rev-vdW-DF2 run on tetragonal Ca3BN3 (space group #123) (remark: without LO-TO splitting) finished: highest zone-center phonon = 1672 cm-1
PET-OMat-S (machine-learned potential) run on hexagonal Ti3AgN (space group #194) (remark: without LO-TO splitting) finished: highest zone-center phonon = 797 cm-1
DFT-HSE06 run on YNi2Si2 (space group I4/mmm), +2% biaxial strain in the (110) plane (remark: without LO-TO splitting) finished: highest zone-center phonon = 350 cm-1
DFT-r2SCAN run on orthorhombic Ga4NAs3 (space group #38), cell parameters taken from Al4NAs3 (remark: without LO-TO splitting) finished: highest zone-center phonon = 498 cm-1
PET-MAD-S 1.6 (machine-learned potential) run on SnGe5S2Te4 (space group Cm) (remark: without LO-TO splitting) finished: highest zone-center phonon = 221 cm-1
r²SCAN+rVV10 run on NaSnBr3 (space group Cmc21) (remark: without LO-TO splitting) finished: highest zone-center phonon = 192 cm-1
DFT-PBEsol run on L12 VCo3 (remark: without LO-TO splitting) finished: highest zone-center phonon = 282 cm-1
HISS run on tetragonal BaMgAu (space group #129) (remark: doubtful: it relaxed to a cell whose proportions differ from the given one's by over 8%; without LO-TO splitting) finished: highest zone-center phonon = 220 cm-1
DFT-r2SCAN run on cubic ordered MgS0.25Se0.75 (space group #221), at a pressure of 9 GPa (remark: without LO-TO splitting) finished: highest zone-center phonon = 302 cm-1
DFT-PBEsol run on tetragonal AlCuN (space group #129), at a pressure of 12 GPa (remark: without LO-TO splitting) finished: highest zone-center phonon = 683 cm-1
DFT-PBEsol run on RbPtO6Br (space group P312) (remark: without LO-TO splitting) finished: highest zone-center phonon = 674 cm-1
rVV10 run on monoclinic ordered Sn0.75Ge0.25Se (space group #6), uniaxial strain ∥ [010]: -1.5% (remark: without LO-TO splitting) finished: highest zone-center phonon = 192 cm-1
MACE-MPA-0+D3(BJ) (machine-learned potential) run on triclinic Cs2Zn3Zr2S8 (space group #2) (remark: without LO-TO splitting) finished: highest zone-center phonon = 367 cm-1
MACE-MPA-0 (machine-learned potential) run on orthorhombic Ba2Cu3S5 (space group #65) (remark: without LO-TO splitting) finished: highest zone-center phonon = 338 cm-1
HSE06+D3 run on orthorhombic chlorosilane (SiH3Cl) (space group #36), at a pressure of 4 GPa (remark: without LO-TO splitting) finished: highest zone-center phonon = 2370 cm-1
DFT (LDA) run on trigonal MgTlO6I (space group #149), at a pressure of 12 GPa (remark: without LO-TO splitting) finished: highest zone-center phonon = 756 cm-1
MEAM (force field) run on L12 VPt3, uniaxial strain ∥ [111]: +1% (remark: without LO-TO splitting) finished: highest zone-center phonon = 245 cm-1
DFT-r2SCAN run on trigonal Mg3STe2 (space group #164) (remark: without LO-TO splitting) finished: highest zone-center phonon = 307 cm-1
DFT-r2SCAN run on D019 Fe3Sn (space group #194), (0001) biaxial strain, ε = +1.2% (remark: without LO-TO splitting) finished: highest zone-center phonon = 266 cm-1
DFT-HSE06 run on tetragonal KAgO (space group #129) (remark: without LO-TO splitting) finished: highest zone-center phonon = 333 cm-1
SevenNet-0 (machine-learned potential) run on orthorhombic Mg2CdAu3Zn2 (space group #71) (remark: without LO-TO splitting) finished: highest zone-center phonon = 193 cm-1
DFT-HSE06 run on rhombohedral La2PtAl3 (space group #166), at a pressure of 1 GPa (remark: without LO-TO splitting) finished: highest zone-center phonon = 312 cm-1
DFT-r2SCAN run on trigonal BaMgCu2Al2 (space group #164) (remark: without LO-TO splitting) finished: highest zone-center phonon = 310 cm-1
DFT-PBEsol run on zinc-blende ZnTe, uniaxially strained by +1.6% along [111], zero transverse strain (remark: without LO-TO splitting) finished: highest zone-center phonon = 178 cm-1 [experiment: unstrained ZnTe (zinc blende, F-43m): highest zone-centre phonon = 177 cm⁻¹ (single crystal, 300 K, off-resonance Raman)]
Vashishta (force field) run on zinc-blende indium(III) phosphide, (110) biaxial strain, ε = -1% (remark: without LO-TO splitting) finished: highest zone-center phonon = 331 cm-1 [experiment: InP (F-43m): highest zone-centre phonon = 304 cm⁻¹ (at room temperature, by Raman scattering, on a single crystal)]
DFT-r2SCAN run on tetragonal mercuric telluride (HgTe) (space group #136) (remark: without LO-TO splitting) finished: highest zone-center phonon = 135 cm-1 [experiment: HgTe (zinc blende, F-43m): highest zone-centre phonon = 116 cm⁻¹ (film, 1.5 K, resonant Raman scattering)]
DFT-r2SCAN run on LuInSe2 (space group R3m), +1% biaxial strain in the (0001) plane, other dimensions held (remark: without LO-TO splitting) finished: highest zone-center phonon = 166 cm-1
PET-OMat-S (machine-learned potential) run on trigonal KGeAs (space group #156) (remark: without LO-TO splitting) finished: highest zone-center phonon = 244 cm-1
rVV10 run on TiVI6 (space group P-31m), on the lattice of ZrVI6 (remark: without LO-TO splitting) finished: highest zone-center phonon = 210 cm-1
DFT (LDA) run on monoclinic Cs2H2S (space group #15) (remark: without LO-TO splitting) finished: highest zone-center phonon = 4163 cm-1
CHGNet 0.3.0 (machine-learned potential) run on rhombohedral B5PAsSb3 (space group #160), ε_biax = +1.5% in the (10-10) plane, all other strains zero (remark: without LO-TO splitting) finished: highest zone-center phonon = 776 cm-1
DFT-PBEsol run on orthorhombic RhGeO4 (space group #65), uniaxial strain ∥ [010]: -1% (remark: without LO-TO splitting) finished: highest zone-center phonon = 816 cm-1